Computed values

HSE06@PBE gives orthorhombic Sn2GeSiO8 (Pmmm) a calculated band gap of 2.7 eV.
LDA gives In4NSb3 (Amm2) a density of states within about 0.2 eV of the Fermi level of 0.300 states/eV per atom.
vdW-DF-C09 predicts that trigonal Ge2SbScTe5 (P3m1) has a volume of 29 Å³ per atom.
PET-OMat-S+D3(BJ) (machine-learned potential) gives monoclinic Hf3ZrS5Se3 (Cm) a volume of 23 Å³ per atom.
r2SCAN+SOC gives orthorhombic LaOH (Fddd) a hole mass (harmonic mean over directions) of 1.195 m_e.
PBE gives orthorhombic SrPbTi2O6 (Amm2) (biaxially strained by -3% in the (001) plane, cell otherwise fixed) (remark: doubtful) a mean electron effective mass of 0.67 electron masses.
PBE predicts that hexagonal Rh6B2Sn5 (P-62m) (+0.8% [11-20] uniaxial strain) has a density of states within about 0.4 eV of the Fermi level of 0.308 states/eV per atom.
r2SCAN gives rhombohedral Ta3V3GaGe (R3) a density of states within about 0.2 eV of the Fermi level of 1.399 states/eV per atom.
PBE+U predicts that trigonal AgPbFeF6 (P-31c) has a largest spin moment on one atom of 4.420 μB.
revPBE gives rock-salt calcium sulphide (Fm-3m) a volume of 24 Å³ per atom. Measurements on CaS (Fm-3m) find a volume of 23.03 Å³/atom (diffraction).
PBEsol gives monoclinic HfTi2Ni2Si3 (Pm) ((001) biaxial strain, ε = +3%) a volume of 14 Å³ per atom.
PBEsol gives orthorhombic In2AlAsSb2 (F222) ((001) biaxial strain, ε = +1.5%) a lattice constant a of 3.125 Å, a lattice constant b of 7.966 Å, a lattice constant c of 23.59 Å, a density of 6.506 g/cm³, a mean distance to the nearest neighbour of 2.821 Å and a shortest distance from Al to its first shell of neighbours of 2.814 Å.
PBE gives orthorhombic Y3NiGe2 (Pnma) a largest spin moment on one atom of 0.060 μB.
PET-MAD-S 1.6 (machine-learned potential) gives Re (Fm-3m) a longitudinal speed of sound in a polycrystal of 5.131 km/s, a transverse speed of sound in a polycrystal of 3.027 km/s and an elastic Debye temperature of 407.4 K. When Re (P63/mmc) is measured, the longitudinal speed of sound is 5.3 km/s. When Re (hcp, P63/mmc) is measured, the transverse speed of sound is 2930 m/s, or 2.93 km/s. When Re (phase not stated) is measured, the Debye temperature is 430 K (calorimetric, from low-temperature heat capacity).
PBEsol predicts that cubic rubidium hexaiodopalladate (Fm-3m) has a lattice constant a of 11.04 Å, a density of 5.124 g/cm³ and a mean distance to the nearest neighbour of 2.952 Å. Measurements on Rb2PdI6 (Fm-3m) find a = 11.185 Å (diffraction).
SevenNet-0 (machine-learned potential) predicts that rhombohedral Hf3V2N5 (R-3m) ((0001) biaxial strain, ε = +3%) has a volume of 11 Å³ per atom.
PBEsol predicts that rhombohedral LaSc2RuO6 (R3) has a volume of 12 Å³ per atom.
PET-MAD-S 1.6+D3(BJ) (machine-learned potential) gives trigonal WMoS4 (P-3m1) a volume of 18 Å³ per atom.
MACE-MPA-0 (machine-learned potential) predicts that orthorhombic LaAg2 (Imma) ((010) biaxial strain, ε = +3%) has an energy relative to the unstrained cell of 12.48 meV/atom and a mean in-plane stress, positive in tension of 2.573 GPa.
LDA gives a 2D slab of iron(II) telluride a net magnetic moment of 1.0 μB per atom.
r2SCAN predicts that tetragonal nickel titanium (P4/nmm) (remark: doubtful: it includes the strain energy of another functional's geometry) has a formation energy of -0.3 eV per atom. As measured, TiNi (CsCl type, Pm-3m) has a formation enthalpy of -15.9 kcal/mol, or -0.345 eV/atom (298 K).
LDA gives triclinic AgSnF6 (P-1) (remark: doubtful) a calculated band gap of 0.0 eV.
PBE predicts that WMo3N4 (P-3m1) has a density of states within about 0.2 eV of the Fermi level of 0.377 states/eV per atom, a shear modulus (Hill average) of 212.6 GPa, a Young's modulus (Hill average) of 532.5 GPa, an elastic constant C11 of 611.8 GPa, an elastic constant C12 of 213.4 GPa and an elastic constant C13 of 208.3 GPa.
LAK predicts that tetragonal TaNbRu2 (P4/mmm) ((001) biaxial strain, ε = -3.6%) (remark: doubtful) has a density of states within about 0.2 eV of the Fermi level of 0.681 states/eV per atom and an energy relative to the unstrained cell of 50.56 meV/atom.
PET-OMAD-S (machine-learned potential) predicts that ZrSi5N8 (F-43m) has a bulk modulus of 282 GPa.
PBE gives CuAu-I-type MnPd (remark: not the ground state) a net magnetic moment of 2.2 μB per atom.
PET-OMAD-S+D3(BJ) (machine-learned potential) predicts that indium(III) phosphide ((001) biaxial strain, ε = -0.5%) (remark: without LO-TO splitting) has a highest zone-center phonon frequency of 310 cm⁻¹. When InP (F-43m) is measured, the highest zone-centre phonon is 304 cm⁻¹ (at room temperature, by Raman scattering, on a single crystal).
PBEsol gives rhombohedral Co7NiSi8 (R3) ((0001) biaxial strain, ε = +1.5%) a volume of 11 Å³ per atom.
LDA gives SnSi4Ge5 (R3m) a formation energy of 0.1 eV per atom.
LDA predicts that trigonal Li2PbMgP2O8 (P-3) (+1.6% strain along [11-20], no Poisson relaxation) (remark: doubtful) has a mean electron effective mass of 0.71 electron masses.
PBEsol gives tetragonal LaYCu2Sb4 (P4mm) ((110) biaxial strain, ε = -2.4%) a strain normal to the (110) plane of 1.738 %.
r2SCAN gives CuCrO2 (C2/m) (+2.4% uniaxial strain along [001], other dimensions held) a largest spin moment on one atom of 2.814 μB. Experimentally, CuCrO2 (R-3m) has an ordered moment of 2.8 μB (for Cr, give or take 0.2, the largest moment of an elliptical helix, at 5 K, by neutron diffraction, on a single crystal).